[r2SCAN with spin-orbit coupling] MgCuAs in P4/nmm, #129: signed inversion gap at the r2SCAN level (positive if normal, negative if inverted) = 0.06 eV
[PBE0] AgNbO3 in R-3, #148: formation energy per atom = -1.99 eV/atom
[r2SCAN+rVV10] Cs2Se in Pnma: mean atomic volume = 42.7 Å³ per atom
[r2SCAN meta-GGA] BaAl2Si2 in I4/mmm, #139: theoretical density = 3.57 g/cc, energy relative to competing phases = 12 meV/atom, cohesive energy of the solid = 4.07 eV/atom, DOS(E_F) = 0.19 per eV per atom
[r2SCAN+rVV10, calibrated] BaSn2OF4 in I4/mmm, #139: ¹¹⁹Sn Mössbauer isomer shift = 3.31 mm/s
[r2SCAN meta-GGA] CaHgOBr2 in C2/m, #12: theoretical density = 5.71 g/cc, energy relative to competing phases = 31 meV/atom, cohesive energy of the solid = 3.23 eV/atom
[r2SCAN meta-GGA] sulvanite Cu3NbS4: theoretical density = 4.14 g/cc, energy relative to competing phases = -59 meV/atom, cohesive energy of the solid = 4.46 eV/atom
[r2SCAN+U] rhombohedral LaCrO3: mean atomic volume = 11.8 Å³ per atom [measured: volume 11.79 Å³/atom (diffraction)]